DFT results

| Compound | Space group | System | Theory | Remark | Result | experiment |
|---|---|---|---|---|---|---|
| Ca3PSb | Pmmn | - | PBEsol+D3(BJ) | doubtful: it includes the strain energy of another functional's geometry | formation energy per atom -1.12 eV per atom | - |
| BiCa5PO2 | Cm | - | DFT (PBEsol) | - | threshold energy for strong absorption (10 per micrometer) 1.984 eV; reflectivity at 589 nm 37.10 %; optical constant n at 589 nm 3.911; k at 589 nm 0.869; optical constant n at 193 nm 1.313; k at 193 nm 1.585 | - |
| B19 IrW | - | - | optB88-vdW | - | average DOS within approximately ±0.2 eV of the Fermi level 0.648 states/eV per atom; average v_F 5.691 10⁵ m/s; Hill shear modulus 182.7 GPa; modulus of elasticity (Hill average) 463.6 GPa; Poisson's ratio (Hill) 0.269; v_L (polycrystal) 5.310 km/s | - |
| Au8Ta | I4/mmm | - | DFT (r2SCAN) | - | cell volume per atom 17.8 Å³/atom | - |
| Bi2LaO4Cl | P4/mmm | (001)-plane biaxial strain: -0.5% | DFT (PBEsol) | - | average electron effective mass 0.26 m_0 | - |
| CuAgNi4 | Amm2 | - | BLYP | - | calculated band gap 0.00 eV | - |
| Rh2CrGe | I4/mmm | - | DFT-LDA | - | net spin moment 0.00 μ_B/atom | - |
| carbon dioxide | P42/mnm | P = 6 GPa | SevenNet-0+D3(BJ) (machine-learned potential) | without LO-TO splitting | maximum zone-center phonon frequency (no LO-TO splitting) 2350 cm^-1 | CO2 (alpha-CO2 (cubic), Pa-3): highest zone-centre phonon 2344 cm⁻¹ (film, 65 K, infrared transmission spectroscopy) |